TlIn(11-20) slab in R-3m, No. 166, 7.0 Å film | revPBE | density of states within about 0.2 eV of the Fermi level: 0.515 states/eV per atom
Bi2Se in P-3m1, No. 164, Mo atom occupying a Bi lattice site (MoBi) (site 2 of 4), 12.5% Mo | DFT (r2SCAN) (remark: doubtful) | density of states within about 0.4 eV of the Fermi level: 0.350 states/eV per atom | net spin moment of the cell: 2.596 μB | largest spin moment on one atom: 2.574 μB
HfSnS4 in Imma, No. 74 | DFT (PBEsol) | energy of formation: -0.95 eV/atom
CaPd2As2, film with its surfaces parallel to the (100) planes, about 9 Å thick (on the ordered crystal's own axes), with Si for the outermost As | DFT (PBE) | work function: 4.09 eV
wurtzite cadmium selenide(10-10) slab, 7.5 Å film | DFT (PBEsol) | surface energy: 0.29 J/m2
CuInTe2 in I-42d, (110) surface, 8.7 Å film | DFT (PBEsol) | ionization energy: 4.49 eV
InGaS3(11-20) slab in R3c, No. 161, 9.5 Å film | HSE06@PBE | calculated band gap: 2.01 eV; vs measured: bulk InGaS3 (P61): band gap = 2.73 eV (imaging spectroscopic ellipsometry)
zinc-blende InSb in F-43m, neutral Sb interstitial, 32-atom cell, Sb-rich | SevenNet-0 (machine-learned potential) | defect formation energy: 1.71 eV
SmMn2Si2 in I4/mmm, No. 139, Ge atom occupying a Si lattice site (GeSi), 1 in 10 | DFT (PBEsol) | substitution energy: 0.28 eV
Hf3S2Se2Te2, neutral Te vacancy (VTe) in a sheet, 27-atom cell | DFT (r2SCAN) | density of states within about 0.4 eV of the Fermi level: 0.299 states/eV per atom
CaCo2As2 in I4/mmm | DFT (PBEsol) | lattice constant a: 3.962 Å | lattice constant c: 10.10 Å; vs measured: c = 10.273 Å (ThCr2Si2-type collapsed tetragonal, x-ray diffraction)
CdSiCS in P3m1, (11-20) surface, 6.7 Å film | DFT (PBEsol) | electron affinity: 3.89 eV
Mg2CdZn3O6 in P3m1, No. 156 | MACE-MPA-0 (machine-learned potential) | shear modulus (Hill average): 64.76 GPa | Young's modulus (Hill average): 170.8 GPa | elastic constant C11: 255.3 GPa | elastic constant C12: 111.9 GPa | elastic constant C13: 100.5 GPa | elastic constant C33: 280.5 GPa
CdZnTe2 in P3m1, (11-20) surface, 6.6 Å film | DFT-LDA | electron affinity: 3.66 eV
scheelite-type lead(II) tungstate(001) slab in I4_1/a, No. 88, 11.9 Å film | PBE0@PBE | ionization energy: 8.25 eV
Li (metallic lithium) in Im-3m, No. 229, Hf substitutional (HfLi), 1 in 54 | DFT (r2SCAN) | density of states within about 0.4 eV of the Fermi level: 0.494 states/eV per atom